DFT results

formula	symmetry	case	method	remark	result	experiment
bcc iron	Im-3m, cubic	(001) face, film thickness 5.6 Å	PBEsol	-	film thickness t from the outermost nuclear positions 4.211 Å	-
rhombohedral ScAgS<sub>2</sub>	R3m, rhombohedral	(11-20) face, film thickness 5.5 Å	PBEsol	-	average nearest-neighbor distance ⟨d<sub>NN</sub>⟩ 2.418 Å; film thickness t from the outermost nuclear positions 4.090 Å; shortest interatomic distance 2.356 Å	-
rhombohedral ordered In<sub>0.4</sub>Ga<sub>0.2</sub>Al<sub>0.4</sub>As	R3m, rhombohedral	(11-20) face, film thickness 4.1 Å	PBEsol	-	surface formation energy 0.53 J/m²	-
Cd2SSe	Pmc21	-	PBEsol+D3(BJ)	doubtful: it includes the strain energy of another functional's geometry	formation energy from the elements -0.57 eV atom⁻¹	-
trigonal Ti<sub>2</sub>NbCN<sub>2</sub>	P-3m1, trigonal	(10-10) face, film thickness 5.3 Å	PBEsol	doubtful: it includes the strain energy of another functional's geometry	surface formation energy 2.93 J/m²	-
monoclinic ordered HfGe<sub>0.5</sub>Si<sub>1.5</sub>N<sub>4</sub>	Pm, monoclinic	-	PBEsol	-	density ρ 5.906 g/cm3; average nearest-neighbor distance ⟨d<sub>NN</sub>⟩ 1.801 Å; a-axis lattice constant 7.864 Å; length of lattice vector b 3.094 Å; length of lattice vector c 7.948 Å; lattice angle β of the conventional cell 114.5 deg	-
w-boron nitride	-	(11-20) face, film thickness 7.6 Å	HSE06@PBE	-	theoretical VBM–CBM gap 5.46 eV	bulk BN (phase not stated): band gap 6.4 eV (300 K, indirect)
monoclinic ordered Cd<sub>0.6</sub>Zn<sub>0.4</sub>S	Cm, monoclinic	neutral Zn vacancy (V<sub>Zn</sub>) (site 2 of 2), supercell size: 30 atoms	r²SCAN+D4	doubtful: the moment doesn't fit the electron count, so bands are partly filled on this k-mesh	total magnetization of the cell 1.186 Bohr magnetons; maximum site-projected spin moment 0.171 Bohr magnetons	-
MgCdZnO3	Cm	(010) surface, 10.0 Å film	PBE	-	electron affinity (EA) 4.34 eV	-
InGa2P3	Imm2	(010) surface, 5.9 Å film	PBEsol	-	ionization potential 5.35 eV	-
triclinic ordered Ga<sub>0.5</sub>Al<sub>0.5</sub>As	P1, triclinic	neutral Ga vacancy (V<sub>Ga</sub>) (site 2 of 3), 24-atom host supercell, chemical potentials taken from the elemental phases	PBEsol+D3(BJ)	doubtful: it includes the strain energy of another functional's geometry	energy of formation 3.26 eV	-
Pb4Te3S	Pm-3m	-	MACE-MPA-0 (machine-learned potential)	-	max. Γ phonon freq. (computed cell) 79.97 cm⁻¹	-
zinc-blende silicon carbide	-	-	AM05	-	theoretical VBM–CBM gap 1.23 eV	band gap 2.2 eV (β (cubic, diamond-type))
quartz-type germanium oxide	-	(0001) face, film thickness 11.6 Å	PBE	-	ionization potential 8.30 eV	-
tetragonal Ta<sub>2</sub>SiC	P4/mmm, tetragonal	-	PBE	-	volume per atom 14.1 Å3/atom	-
tetragonal tantalum arsenide	I4<sub>1</sub>md, tetragonal	(100) face, film thickness 3.4 Å	LDA	-	electron affinity (EA) 5.08 eV	-
Bi4Te5S	-	sheet	HSE06	doubtful	ionization potential 5.79 eV	-
hexagonal lead diiodide	P6<sub>3</sub>mc, hexagonal	two-dimensional crystal, 3 layers thick	HSE06@PBE	-	theoretical VBM–CBM gap 2.96 eV	bulk PbI2 (4-layer polytype, P63mc): band gap 2.56 eV (4.2 K)
Zn6P3I2Cl	-	sheet	PBEsol	-	formation energy from the elements -0.35 eV atom⁻¹	-
TiOCl	Pmmn	sheet, 1 layer	PBE+D3(BJ)	-	workfunction 5.14 eV	-
In2AlSb3	P3m1	(11-20) surface, 9.1 Å film	MACE-MPA-0 (machine-learned potential)	-	surface formation energy 0.41 J/m²	-
triclinic MgMn<sub>4</sub>O<sub>6</sub>	P-1, triclinic	Mn-site Ru (Ru<sub>Mn</sub>) (site 1 of 2), substituted fraction x = 1/12	HSE06	-	theoretical widest band gap in the vicinity of the Fermi level 1.447 eV; theoretical highest occupied to lowest unoccupied eigenvalue gap 1.447 eV; total magnetization of the cell 1 Bohr magnetons; maximum site-projected spin moment 3.960 Bohr magnetons	-
alpha-gallia	R-3c, rhombohedral	(0001) face, film thickness 9.0 Å	PBEsol	-	ionization potential 6.94 eV	-
CsCl-type MgAu	-	-	PBEsol	-	incompressibility 94 GPa	-